First-principles data

DFT (LDA) predicts that Ag2CuAl3 (space group Pm) has a volume of 14.9 Å³ per atom.
DFT (r2SCAN) gives Cd3Zn2Se2Te3 (space group R3m) (+1.5% biaxial strain in the (0001) plane, other dimensions held) (remark: without LO-TO splitting) a top optical phonon of 211 cm⁻¹.
hybrid DFT (HSE06) gives ordered CdSe0.5Te0.5 (space group R3m) (+1% uniaxial strain along [0001]) a calculated band gap of 1.00 eV.
hybrid DFT (HSE06) gives AgIn2SnBi (space group P3m1) a density of states within about 0.2 eV of the Fermi level of 0.403 states/eV per atom.
hybrid DFT (HSE06) gives MgRh2In (space group P4/mmm) an elastic Debye temperature of 396.0 K.
DFT (PBEsol) predicts that CaCuAl (space group P4/nmm) has a density of states within about 0.2 eV of the Fermi level of 0.516 states/eV per atom, a shear modulus (Hill average) of 30.46 GPa, a Young's modulus (Hill average) of 76.36 GPa, an elastic constant C11 of 102.1 GPa, an elastic constant C12 of 26.50 GPa and an elastic constant C13 of 38.14 GPa.
PBEsol+SOC predicts that Cu7Al (space group Fm-3m) has a density of states within about 0.2 eV of the Fermi level of 0.264 states/eV per atom.
DFT (PBEsol) predicts that Cu3Ni (space group Fm-3m) has a lowest optical phonon at the zone centre (negative if imaginary) of 191.8 cm⁻¹.
DFT (r2SCAN) gives BaRaPb2F8 (space group P4/mmm) a volume of 19.0 Å³ per atom.
As measured, IrAl (Pm-3m) has a formation enthalpy of -185 kJ/mol (give or take 0.018, by direct synthesis calorimetry). PET-OMat-S (machine-learned potential) gives IrAl (space group P3m1) an energy of formation of -0.41 eV per atom.
MACE-MPA-0 (machine-learned potential) gives CaLa2VO6 (space group R-3) (remark: without LO-TO splitting) a top optical phonon of 658 cm⁻¹.
HSE06+D3(BJ) predicts that ordered Sn0.75Ge0.25S0.5Se1.5 (space group Pm) has a calculated band gap of 0.86 eV.
HSE12s gives Pt4Ni6LiAu (space group I4/mmm) (on the lattice of Pt4Pd6LiAu) a density of states within about 0.4 eV of the Fermi level of 0.373 states/eV per atom, a spin polarisation near the Fermi level of -23.83 % and a largest spin moment on one atom of 1.630 μB.
MS-B86bl predicts that ilmenite-type ZnTiO3 (space group R-3) (+2.25% uniaxial strain along [0001]) has a volume of 10.8 Å³ per atom.
DFT (r2SCAN) gives CdPb5Se6 (space group C2/m) an energy of formation of -0.67 eV per atom.
hybrid DFT (HSE06) gives RbIn4I5 (space group I4/m) (+2.25% biaxial strain in the (001) plane) a lowest optical phonon at the zone centre (negative if imaginary) of 18.87 cm⁻¹.
hybrid DFT (HSE06) gives RbHgBiBr3Cl3 (space group P1) (remark: doubtful: it includes the strain energy of another functional's geometry) an energy of mixing from RbHgBiBr6 and RbHgBiCl6 in the P312 structure of -5.779 meV/atom.
DD-RSH-CAM predicts that Rb3Bi3Te2SSe3 (space group Cm) has a calculated band gap of 1.69 eV.
When Cd0.5Zn0.5S0.5Se0.5 (wurtzite, P63mc) is measured, the band gap is 2.43 eV (film, 300 K, optical transmission). MS-PBEl gives ZnCdSSe (space group Cm) (at 1 GPa) a calculated smallest direct gap of 1.465 eV.
DFT (PBEsol) predicts that Nb3Pd (space group Cmmm) has an electron-phonon coupling constant λ of 0.591 and an electrons' mean free path at 300 K of 4.960 nm.
DFT (r2SCAN) predicts that AgTlTe (space group P4/nmm) (remark: without LO-TO splitting) has a top optical phonon of 107 cm⁻¹.
DFT (r2SCAN) gives hexagonal Ga2S3 (space group P61) (+2% biaxial strain in the (0001) plane, other dimensions held) (remark: doubtful: two programs disagree under PBEsol) a mean distance to the nearest neighbour of 2.254 Å and a shortest distance from Ga to its first shell of neighbours of 2.210 Å.
mBEEF gives LaSc2NSe2 (space group P-3m1) a volume of 19.1 Å³ per atom.
Experiment gives unstrained TiO2 (anatase, I41/amd) a smallest direct gap of 3.5 eV. hybrid DFT (HSE06) predicts that TiO2 (space group Pna21) (on the lattice of GeO2) has a calculated smallest direct gap of 5.693 eV.
r2SCAN+SOC gives CuPt4 (space group I4/m) (+1.6% biaxial strain in the (001) plane) a density of states within about 0.2 eV of the Fermi level of 1.030 states/eV per atom, an energy relative to the unstrained cell of 4.018 meV/atom and a mean in-plane stress, positive in tension of 2.818 GPa.
DFT (PBEsol) predicts that SnSi3 (space group Pmmn) (-3% uniaxial strain along [010]) has a volume of 22.8 Å³ per atom.
optPBE-vdW predicts that AlSnTe3 (space group P-31m) (remark: without LO-TO splitting) has a top optical phonon of 258 cm⁻¹.
DFT (r2SCAN) predicts that TiTaCo2Si2 (space group Amm2) has an energy of formation of -0.27 eV per atom.
r2SCAN+SOC predicts that cesium tribromide (space group P-1) has a calculated band gap of 2.02 eV.
hybrid DFT (HSE06) gives VMoP2 (space group Pmm2) (1 + 1 superlattice) a density of states within about 0.4 eV of the Fermi level of 0.419 states/eV per atom.
MACE-MPA-0 (machine-learned potential) predicts that CdIn4P4Se (space group R3m) has a bulk modulus of 61 GPa.
DFT (r2SCAN) predicts that La2TeSeO6F2 (space group P1) (remark: doubtful) has a mean electron mass of 2.35 electron masses.